## lead aluminum zirconium oxide (PbAl2ZrO6) (R3)
DFT (LDA) results
computed largest eigenvalue gap in the neighborhood of the Fermi level: 3.035 eV
computed gap between the highest occupied and lowest unoccupied levels: 3.035 eV

## CdI2-type NiO2, nickel-site zinc, 5.56% Zn-doped
DFT (LDA) results
computed largest eigenvalue gap in the neighborhood of the Fermi level: 0.484 eV
computed gap between the highest occupied and lowest unoccupied levels: 0.129 eV

## ordered Ga0.8Al0.2P0.6Sb0.4 (Cm), neutral phosphorus vacancy (next to 1 Al and 3 Ga), 30-atom host supercell
TASK results
computed largest eigenvalue gap in the neighborhood of the Fermi level: 0.418 eV
computed gap between the highest occupied and lowest unoccupied levels: 0.000 eV

## lithium oxide (Li2O) (P4_2/mnm), oxygen-site phosphorus, 1 out of 8
hybrid DFT (HSE06) results
computed largest eigenvalue gap in the neighborhood of the Fermi level: 1.059 eV
computed gap between the highest occupied and lowest unoccupied levels: 0.919 eV
total magnetic moment per cell: 1 Bohr magnetons
largest atomic spin magnetic moment: 0.438 Bohr magnetons
observed: undoped Li2O (Fm-3m): optical gap 6.6 eV (optical absorption)

## ZrVAt6 (P-31m), neutral Zr-on-At antisite, 24-atom cell
HSE06+D3(BJ) results
remark: doubtful: the run may have ended in a false, metastable or unconverged electronic or spin state
computed largest eigenvalue gap in the neighborhood of the Fermi level: 0.707 eV
computed gap between the highest occupied and lowest unoccupied levels: 0.707 eV
total magnetic moment per cell: 10 Bohr magnetons

## yttrium copper sulfide (YCuS2) (Pnma), sulfur-site selenium (4-fold site), 1 out of 16
DFT-PBEsol results
computed largest eigenvalue gap in the neighborhood of the Fermi level: 1.442 eV
computed gap between the highest occupied and lowest unoccupied levels: 1.442 eV

## cesium lithium rhodium chloride (Cs2LiRhCl6) (P-3m1)
DFT (r2SCAN) results
computed largest eigenvalue gap in the neighborhood of the Fermi level: 2.113 eV
computed gap between the highest occupied and lowest unoccupied levels: 2.113 eV

## rutile GeO2 (P42/mnm), Te substituting for Ge, 6.25% Te
r²SCANh results
computed largest eigenvalue gap in the neighborhood of the Fermi level: 1.915 eV
computed gap between the highest occupied and lowest unoccupied levels: 1.915 eV
observed: undoped GeO2 (rutile, P42/mnm): band gap 4.68 eV (10 K, optical absorption)